DFT results

SrCu2GeSe4 [Ama2]
functional: DFT (r2SCAN)
ΔEf: -0.82 eV/atom

Mn2O5S [I41/amd, no. 141]
functional: r2SCAN+U+rVV10
atomic volume: 12.2 Å³/atom

Li5NS [P4/mmm, no. 123]
functional: hybrid DFT (HSE06)
calculated direct gap Eg^dir: 3.73 eV

Cu2Mg2SbP [Pmc21, no. 26]
functional: DFT (r2SCAN)
ρ_calc: 5.30 g/cm³
decomposition energy ΔEd (compound minus competing phases): 81 meV per atom
cohesive energy (E_coh): 3.20 eV/atom
DOS at the Fermi level: 0.05 per eV per atom

V2NbNaO8 [P21, no. 4]
functional: r2SCAN+rVV10
bulk modulus B0: 51 GPa

ThPb2O4 [P4/nmm, no. 129]
functional: r2SCAN+rVV10
calculated band gap Eg: 2.27 eV

HgCa2TeO6 [P-1, no. 2]
functional: DFT (r2SCAN)
magnetic moment: 0.00 Bohr magnetons per atom

HgAgSBr [Pmma, no. 51]
functional: r2SCAN+D4
magnetic moment: 0.00 Bohr magnetons per atom

bismuth oxide iodide [I4/mmm, no. 139]
functional: hybrid DFT (HSE06)
calculated band gap Eg: 2.31 eV
lab value: BiOI (P4/nmm): band gap = 1.8 eV

Ir3Os2Ta2Zr3 [Immm, no. 71]
functional: DFT-PBE
bulk modulus B0: 213 GPa

Cs4Au2(CN)Cl [Cm]
functional: hybrid DFT (HSE06)
calculated band gap Eg: 2.02 eV

radium sulfide [Fm-3m, no. 225]
functional: DFT-PBE
ρ_calc: 5.89 g/cm³
cohesive energy (E_coh): 4.16 eV/atom
lab value: density = 6.03 g/cm³

LiFePO4 [Cmcm], element: Fe
functional: r2SCAN+U+V
average Hubbard interaction ⟨U⟩ by the linear-response (LR) method at the r2SCAN level: 6.77 eV
average metal–ligand intersite Hubbard V from linear response (r2SCAN): 0.99 eV

Sb2Te2S [Pm, no. 6]
functional: HSE06, on r2SCAN+rVV10's cells
dE_g/dP (HSE06): -182.4 meV per GPa

BiBaO2F [Pmma, no. 51]
functional: r2SCANh
calculated band gap Eg: 3.76 eV

LiNbO3 [R-3c]
functional: DFT-PBE
atomic volume: 12.0 Å³/atom
lab value: LiNbO3 (R3c): volume = 10.62 Å³/atom (293 K, diffraction)

orthorhombic antimony triselenide [Pnma, no. 62]
functional: DFT-PBE
ρ_calc: 5.33 g/cm³
decomposition energy ΔEd (compound minus competing phases): -43 meV per atom
cohesive energy (E_coh): 2.91 eV/atom
lab value: density = 5.81 g/cm³ (orthorhombic, 298 K), cohesive energy = 2.82 eV per atom (heats of formation)

LuNaBr4 [P2/c, no. 13]
functional: hybrid DFT (HSE06)
calculated band gap Eg: 5.34 eV

W2TlO6 [Ima2, no. 46], spin-unpolarized
functional: DFT (r2SCAN)
calculated band gap Eg: 0.00 eV

HfZnN2 [P3m1, no. 156]
functional: DFT (r2SCAN)
calculated direct gap Eg^dir: 2.93 eV

OsCrFeLiO6 [R3, no. 146]
functional: DFT (r2SCAN)
ΔEf: -1.75 eV/atom

lanthanum gallate [Imma, no. 74]
functional: DFT (r2SCAN)
magnetic moment: 0.00 Bohr magnetons per atom

WPb2SrO6 [R3, no. 146]
functional: r2SCAN+rVV10
ρ_calc: 8.64 g/cm³
decomposition energy ΔEd (compound minus competing phases): 79 meV per atom
cohesive energy (E_coh): 5.52 eV/atom

BeCa2P2 [Ibam, no. 72]
functional: DFT-PBE
atomic volume: 20.2 Å³/atom

cesium tin iodide [Cmcm, no. 63]
functional: DFT (r2SCAN)
ρ_calc: 4.61 g/cm³
decomposition energy ΔEd (compound minus competing phases): 14 meV per atom
cohesive energy (E_coh): 2.60 eV/atom

Cr3CsS3 [P63/m, no. 176]
functional: DFT-PBE
ρ_calc: 4.16 g/cm³
decomposition energy ΔEd (compound minus competing phases): -125 meV per atom
cohesive energy (E_coh): 4.01 eV/atom
DOS at the Fermi level: 0.05 per eV per atom

chromium(II) iodide [P-31c, no. 163]
functional: r2SCAN+rVV10
ΔEf: -0.54 eV/atom
lab value: CrI2 (phase not stated): formation enthalpy = -37.8 kcal/mol (298 K)

RuMnK2O4 [P2/m, no. 10]
functional: r2SCAN+U
remark: the magnetic order is undecided
magnetic moment: 0.00 Bohr magnetons per atom

AlGaBa [P-6m2, no. 187]
functional: DFT (r2SCAN)
ρ_calc: 4.32 g/cm³
cohesive energy (E_coh): 3.26 eV/atom

monoclinic double perovskite strontium yttrium niobate
functional: DFT-PBE
atomic volume: 14.3 Å³/atom
lab value: volume = 14.05 Å³/atom (293 K, diffraction)

FeMnCsSe3 [C2221, no. 20]
functional: hybrid DFT (HSE06)
calculated band gap Eg: 1.56 eV

Nb5SiB4 [Pmmn, no. 59]
functional: DFT-PBE
ΔEf: -0.69 eV/atom